NiAs-type TiAs, -0.8% biaxial strain in the (0001) plane
functional: PET-MAD-S 1.6 (machine-learned potential)
remark: without LO-TO splitting
maximum zone-center phonon frequency (no LO-TO splitting): 274 cm-1

ordered Mg$_{0.5}$Zn$_{0.5}$O [Cm], at 12 GPa
functional: MACE-MPA-0 (machine-learned potential)
remark: without LO-TO splitting
maximum zone-center phonon frequency (no LO-TO splitting): 600 cm-1

cubic perovskite CdTlCl$_{3}$
functional: PBE
remark: without LO-TO splitting
maximum zone-center phonon frequency (no LO-TO splitting): 232 cm-1

CuIn2SbS2 [I-4m2]
functional: PBEsol
remark: without LO-TO splitting
maximum zone-center phonon frequency (no LO-TO splitting): 285 cm-1

ordered Cd$_{0.25}$Zn$_{0.75}$S$_{0.75}$Se$_{0.25}$ [P3m1], +1.5% biaxial strain in the (0001) plane
functional: PBEsol
remark: without LO-TO splitting
maximum zone-center phonon frequency (no LO-TO splitting): 331 cm-1

ordered Hg$_{0.25}$Mg$_{0.75}$S$_{0.5}$Se$_{0.5}$ [Pmm2]
functional: PET-MAD-S 1.6+D3(BJ) (machine-learned potential)
remark: without LO-TO splitting
maximum zone-center phonon frequency (no LO-TO splitting): 370 cm-1

2H-WSe$_{2}$, -2.4% uniaxial strain along [0001]
functional: MACE-MPA-0+D3(BJ) (machine-learned potential)
remark: without LO-TO splitting
maximum zone-center phonon frequency (no LO-TO splitting): 296 cm-1
observed: unstrained WSe2 (P63/mmc): highest zone-centre phonon 310 cm⁻¹ (resonant Raman scattering)

AlGa$_{3}$In$_{2}$N$_{6}$ [Pm]
functional: PET-OMat-S (machine-learned potential)
remark: without LO-TO splitting
maximum zone-center phonon frequency (no LO-TO splitting): 716 cm-1

ZnO, -1.6% uniaxial strain along [1-100]
functional: MACE-MPA-0 (machine-learned potential)
remark: without LO-TO splitting
maximum zone-center phonon frequency (no LO-TO splitting): 508 cm-1
observed: unstrained ZnO (P63mc): highest zone-centre phonon 551.7 cm⁻¹ (single crystal, 10 K, inelastic neutron scattering)

GaIn$_{2}$AsSb$_{2}$ [P3m1]
functional: r2SCAN
remark: without LO-TO splitting
maximum zone-center phonon frequency (no LO-TO splitting): 213 cm-1

InKS$_{2}$ [R-3m], +0.75% biaxial strain in the (0001) plane
functional: PBEsol
remark: without LO-TO splitting
maximum zone-center phonon frequency (no LO-TO splitting): 277 cm-1

HfTiW2O10 [Pmm2]
functional: PET-OMat-S (machine-learned potential)
remark: without LO-TO splitting
maximum zone-center phonon frequency (no LO-TO splitting): 940 cm-1

LiAu2 [P-3m1]
functional: PBEsol
remark: without LO-TO splitting
maximum zone-center phonon frequency (no LO-TO splitting): 411 cm-1

Ta$_{4}$CBr [P4mm]
functional: MACE-MPA-0 (machine-learned potential)
remark: without LO-TO splitting
maximum zone-center phonon frequency (no LO-TO splitting): 550 cm-1

Ti$_{2}$O$_{3}$ [R-3c]
functional: PET-OMAD-S (machine-learned potential)
remark: without LO-TO splitting
maximum zone-center phonon frequency (no LO-TO splitting): 533 cm-1
observed: highest zone-centre phonon 564 cm⁻¹ (298 K, Eg mode, Raman)

Ba$_{3}$P [P6$_{3}$/mcm], at 2 GPa
functional: r2SCAN
remark: without LO-TO splitting
maximum zone-center phonon frequency (no LO-TO splitting): 266 cm-1

3C-SiC, +1% biaxial strain in the (111) plane
functional: GFN1-xTB (tight binding)
remark: without LO-TO splitting
maximum zone-center phonon frequency (no LO-TO splitting): 681 cm-1
observed: unstrained SiC (3C (zinc blende), F-43m): highest zone-centre phonon 797.5 cm⁻¹ (292 K, FTIR reflectance)

gray tin (Sn)
functional: LDA
remark: without LO-TO splitting
maximum zone-center phonon frequency (no LO-TO splitting): 187 cm-1
observed: Sn (alpha-Sn, diamond structure, Fd-3m): highest zone-centre phonon 197 cm⁻¹ (film, Raman spectroscopy)

C15 Al$_{2}$Sc [Fd-3m]
functional: WC
remark: without LO-TO splitting
maximum zone-center phonon frequency (no LO-TO splitting): 484 cm-1

ordered SrHf$_{0.5}$Zr$_{0.5}$O$_{3}$ [Amm2]
functional: SevenNet-0 (machine-learned potential)
remark: without LO-TO splitting
maximum zone-center phonon frequency (no LO-TO splitting): 764 cm-1

RuTi [Pm-3m], on the lattice of RuZr
functional: PBEsol
remark: without LO-TO splitting
maximum zone-center phonon frequency (no LO-TO splitting): 131 cm-1

L12 Co$_{3}$Ti [Pm-3m]
functional: PBE
remark: without LO-TO splitting
maximum zone-center phonon frequency (no LO-TO splitting): 283 cm-1

4H-Ag, -0.75% uniaxial strain along [1-100]
functional: MACE-MPA-0 (machine-learned potential)
remark: without LO-TO splitting
maximum zone-center phonon frequency (no LO-TO splitting): 147 cm-1

ordered Al$_{0.5}$In$_{0.5}$N [P4/mmm]
functional: PBEsol
remark: without LO-TO splitting
maximum zone-center phonon frequency (no LO-TO splitting): 633 cm-1

WHfSiC [Pmmm]
functional: PBE
remark: without LO-TO splitting
maximum zone-center phonon frequency (no LO-TO splitting): 480 cm-1

ordered CaS$_{0.5}$Se$_{0.5}$ [P-6m2]
functional: PBE
remark: without LO-TO splitting
maximum zone-center phonon frequency (no LO-TO splitting): 220 cm-1

ScRuFe2O6 [R3]
functional: PET-OMat-S (machine-learned potential)
remark: without LO-TO splitting
maximum zone-center phonon frequency (no LO-TO splitting): 600 cm-1

PtCo$_{3}$Mn$_{2}$ [Cmmm]
functional: SevenNet-0 (machine-learned potential)
remark: without LO-TO splitting
maximum zone-center phonon frequency (no LO-TO splitting): 247 cm-1

Na2PtO2 [Immm], +0.5% uniaxial strain along [001]
functional: r2SCAN
remark: without LO-TO splitting
maximum zone-center phonon frequency (no LO-TO splitting): 556 cm-1

ZnSnO2 [P4mm]
functional: MACE-MPA-0+D3(BJ) (machine-learned potential)
remark: without LO-TO splitting
maximum zone-center phonon frequency (no LO-TO splitting): 532 cm-1

MoS2, sheet, +2% uniaxial strain along a shortest lattice vector, other dimensions held
functional: PET-OMAD-S (machine-learned potential)
remark: without LO-TO splitting
maximum zone-center phonon frequency (no LO-TO splitting): 457 cm-1

PdZrSi$_{2}$ [Pmn2$_{1}$]
functional: PET-OMat-S (machine-learned potential)
remark: without LO-TO splitting
maximum zone-center phonon frequency (no LO-TO splitting): 349 cm-1